Calculated properties

## Ca2CdP2 (calcium cadmium phosphide) (Cmc21, No. 36)
DFT-HSE06 results
computed minimum direct band gap: 2.04 eV
density: 3.54 g/cm³
E_hull (compound itself excluded from the hull): -46 meV/atom
measured: optical gap 1.98 eV (at an unstated temperature, by optical measurements)

## Ag2F5 (P4/m)
DFT-r2SCAN results
magnetization M: 0.00 Bohr magnetons per atom

## KEuO2 (potassium europium oxide) (R-3m, No. 166)
the Hubbard-I limit (on PBEsol, with multiplets scaled to measurement) results
energy to transfer an electron from the filled bands into the 4f shell: 3.19 eV
lanthanide valence in the Hubbard-I approximation: 3

## IrCuB (iridium copper boride) (Fdd2, No. 43)
DFT-r2SCAN results
volume per atom: 11.7 Å3/atom
measured: volume 11.74 Å³/atom (diffraction)

## orthorhombic KCaF3 (Pnma, No. 62)
DFT-PBE results
volume per atom: 17.3 Å3/atom

## K3VO4 (potassium vanadium oxide) (I-42m, No. 121)
DFT-r2SCAN results
density: 2.40 g/cm³
E_hull (compound itself excluded from the hull): 71 meV/atom
E_coh per atom: 4.62 eV atom⁻¹

## Y2NiCrO6 (yttrium nickel chromium oxide) (P21/c, No. 14)
r2SCAN+U results
maximum on-site magnetic moment: 1.67 μB
spontaneous magnetization: 0.00 T
energy gain of the FM state over the most stable alternative spin configuration: -7.2 meV per magnetic atom

## RbMnFeSe3 (rubidium manganese iron selenide) (C2221, No. 20)
DFT-r2SCAN results
volume per atom: 28.2 Å3/atom

## NaMnAs (sodium manganese arsenide) (P-62m, No. 189)
DFT-r2SCAN results
maximum on-site magnetic moment: 4.12 μB
spontaneous magnetization: 0.00 T
energy gain of the FM state over the most stable alternative spin configuration: -177 meV per magnetic atom
measured: NaMnAs (tetragonal Cu2Sb-type, P4/nmm): ordered moment 4 μB (powder, for Mn, neutron diffraction)

## delafossite-type CuNbN2
DFT-r2SCAN results
density: 6.18 g/cm³
E_coh per atom: 5.56 eV atom⁻¹

## Hf2NiBe3 (R-3m)
DFT-r2SCAN results
bulk modulus K: 130 GPa

## Sr3PtCu2As3 (strontium platinum copper arsenide) (P-62m, No. 189)
r2SCAN+rVV10 results
volume per atom: 22.5 Å3/atom

## Th2N2S (P-3m1, No. 164)
DFT-PBE results
magnetization M: 0.00 Bohr magnetons per atom

## V6SeS11 (Pmn21)
r2SCAN+rVV10 results
G-modulus: 30 GPa
Young's modulus: 73 GPa

## Ti2Ni intermetallic (Fddd, No. 70)
DFT-PBE results
magnetization M: 0.00 Bohr magnetons per atom

## VCrH2 (R-3m), no spin
DFT-r2SCAN results
formation energy: 0.00 eV atom⁻¹

## Mg3SiTe (P4/nmm, No. 129)
r2SCAN+rVV10 results
density: 2.98 g/cm³
E_hull (compound itself excluded from the hull): 50 meV/atom
E_coh per atom: 3.04 eV atom⁻¹

## Hg2TeBr6 (P1, No. 1)
DD-RSH-CAM with spin-orbit coupling results
computed E_gap: 2.02 eV

## Sc6ZnSiO2 (Fm-3m, No. 225)
DFT-r2SCAN results
formation energy: -1.56 eV atom⁻¹

## LiHoF4 (P4/nbm)
r2SCAN+rVV10 results
bulk modulus K: 97 GPa

## LuPt2Ge2 (lutetium platinum germanide) (P4/nmm, No. 129)
DFT-r2SCAN results
density: 13.21 g/cm³
E_hull (compound itself excluded from the hull): 64 meV/atom
E_coh per atom: 5.52 eV atom⁻¹
DOS at EF: 0.43 per eV per atom

## Y(IO3)2Cl (R-3m, No. 166)
r2SCANh results
volume per atom: 19.3 Å3/atom

## PdSe2I2Br4 (P-1, No. 2)
r2SCAN+rVV10 results
magnetization M: 0.00 Bohr magnetons per atom

## PbYCl5 (lead yttrium chloride) (P212121, No. 19)
r2SCAN+rVV10 results
computed minimum direct band gap: 4.37 eV